{"formula": "Si₅C₄Ge", "sg": "R3m, #160", "xc": "LDA", "formation energy [eV per atom]": 0.00}
{"formula": "GaSiGe₂", "sg": "P1, #1", "case": "P1 ordered phase, 62% dissimilar pairs", "xc": "PBE", "remark": "doubtful: it includes the strain energy of another functional's geometry", "formation energy [eV per atom]": 0.23}
{"formula": "Sn₃CGe₂", "sg": "I4̄m2, #119", "xc": "LDA", "formation energy [eV per atom]": 0.49}
{"formula": "B2 TiCu", "sg": "Pm-3m", "xc": "LDA", "remark": "doubtful: it includes the strain energy of another functional's geometry", "formation energy [eV per atom]": -0.01, "experiment": "TiCu (P4/nmm): formation enthalpy = -22.25 kJ/mol (calorimetry)"}
{"formula": "Zr₂Ni₂Ge₃Si", "sg": "Pm, #6", "xc": "LDA", "formation energy [eV per atom]": -0.58}
{"formula": "HfMoN2", "sg": "P-3m1", "xc": "r2SCAN+rVV10", "formation energy [eV per atom]": -1.09}
{"formula": "Al₂MoO₆", "sg": "P4₂/mnm, #136", "xc": "PBE", "formation energy [eV per atom]": -2.46}
{"formula": "Hg₂MgZn₃Se₆", "sg": "Cc, #9", "xc": "PBE", "remark": "doubtful: it includes the strain energy of another functional's geometry", "formation energy [eV per atom]": -0.60}
{"formula": "SnSi₂CGe₂", "sg": "I4̄m2, #119", "xc": "LDA", "remark": "doubtful: it includes the strain energy of another functional's geometry", "formation energy [eV per atom]": 0.41}
{"formula": "HfZrO₄", "sg": "Pc, #7", "xc": "SevenNet-l3i5 (machine-learned potential)", "formation energy [eV per atom]": -3.45}
{"formula": "HfZrGe2O8", "sg": "I-4", "xc": "r2SCAN", "remark": "doubtful: it includes the strain energy of another functional's geometry", "formation energy [eV per atom]": -2.86}
{"formula": "MoReS₄", "sg": "P6̄m2, #187", "xc": "rev-vdW-DF2", "formation energy [eV per atom]": -0.71}
{"formula": "CeLaRu4", "sg": "F-43m", "xc": "PBEsol", "formation energy [eV per atom]": -0.14}
{"formula": "Ga2Al3P3As2", "sg": "R3m", "xc": "PET-OMat-S (machine-learned potential)", "formation energy [eV per atom]": -0.49}
{"formula": "TaWC₂", "sg": "P3̄m1, #164", "xc": "PBE", "formation energy [eV per atom]": -0.10}
{"formula": "BaPbFeBiO6", "sg": "F-43m", "xc": "PBE", "formation energy [eV per atom]": -1.43}
{"formula": "ZrSi₃O₈", "sg": "P3m1, #156", "xc": "PBE", "remark": "doubtful: it includes the strain energy of another functional's geometry", "formation energy [eV per atom]": -2.86}
{"formula": "AlCu", "sg": "P4/mmm, #123", "xc": "PET-OMat-S (machine-learned potential)", "formation energy [eV per atom]": -0.06, "experiment": "AlCu (C2/m): formation enthalpy = -9.8 kcal/mol (298 K)"}
{"formula": "Sb₂Os₂O₇", "sg": "Fd3̄m, #227", "xc": "SevenNet-0 (machine-learned potential)", "formation energy [eV per atom]": -1.05}
{"formula": "NbWSe₄", "case": "ultrathin sheet", "xc": "rev-vdW-DF2", "formation energy [eV per atom]": -0.60}
{"formula": "sudburyite (PdSb)", "case": "initialized in the P63/mmc phase", "xc": "SCAN", "remark": "doubtful: it includes the strain energy of another functional's geometry", "formation energy [eV per atom]": -0.48}
{"formula": "Rb₂IrF₆", "sg": "P3̄m1, #164", "xc": "r2SCAN", "formation energy [eV per atom]": -2.44}
{"formula": "TiMoGeSi₃", "sg": "Amm2, #38", "xc": "PBEsol", "formation energy [eV per atom]": -0.48}
{"formula": "CdHg₄S₅", "sg": "I4̄m2, #119", "xc": "PW91", "formation energy [eV per atom]": -0.41}